Simulation summary

formula; space group; case; expt.; functional; remark; result
ordered Ba₀.₅Ca₀.₅; P3̄m1; -; -; WC; doubtful; average Fermi velocity 2.349 10⁵ m/s
VCrIr3Mn3; P-6m2; +1% uniaxial strain along [11-20]; -; r2SCAN meta-GGA; without LO-TO splitting; maximum zone-center phonon frequency (no LO-TO splitting) 280 cm⁻¹
ordered AlP₀.₂As₀.₈; I4̄m2; -; -; DFT (PBEsol); -; ΔH_f -0.46 eV/atom
ordered Si₁.₇₅Ge₁.₂₅P₄; P1; -; -; WC; doubtful; hole effective mass (harmonic mean over directions) 1.670 m0
Ti₂AlSiGe; Imm2; -; -; HSE06 hybrid DFT; -; computed E_g 0.00 eV
Al₂SnSi₃O₁₁; P1; -; -; SevenNet-l3i5+D3(BJ) (machine-learned potential); -; ΔH_f -2.58 eV/atom
BeCdSn₂Bi₄; I4̄; -; -; PET-OMAD-S (machine-learned potential); -; "elastic constant C44 19.28 GPa; ν_H 0.341; speed of sound (longitudinal, polycrystalline) 2.801 km s⁻¹; polycrystalline transverse sound velocity 1.376 km s⁻¹; θ_D^el 142.6 K"
Sr2Al3Zn; R-3m; -; -; HSE12s; -; density of states N(E) averaged over approximately E_F ± 0.2 eV 0.490 states/eV per atom
HfZr₂TiO₈; Pm; +2% biaxial strain in the (001) plane; -; DFT (PBEsol); -; computed E_g 3.30 eV
Cs4RbCuO2Te; P4/mmm; +2.25% shear strain between [110] and [001]; -; HSE06 hybrid DFT; -; computed E_g 1.96 eV
CsNdO₂; R3̄m; -; -; r2SCAN meta-GGA; without LO-TO splitting; maximum zone-center phonon frequency (no LO-TO splitting) 432 cm⁻¹
BaAg2SiSe4; I-42m; -; band gap 1.83 eV (tetragonal); DSH; -; computed E_g 1.81 eV
InGa₃Te₃S; P3m1; at 2 GPa; -; DD-PBE0; -; computed E_g 0.93 eV
La₂RhGe; Amm2; -; -; HISS; -; computed E_g 0.00 eV
ZnAl₂Se₄; I4̄2m; -1% biaxial strain in the (110) plane; unstrained ZnAl2Se4 (I-4): volume 23.58 Å³/atom (diffraction); r2SCAN meta-GGA; -; average volume per atom 23.6 Å^3/atom
RhCu3; Pmm2; -; -; r2SCAN meta-GGA; -; "calculated density 9.993 g/cm³; average nearest-neighbor distance 2.531 Å; unit cell dimension a 2.707 Å; b 4.199 Å; c 4.293 Å; ⟨d_NN⟩ (Rh site, 12-fold coordination) 2.592 Å"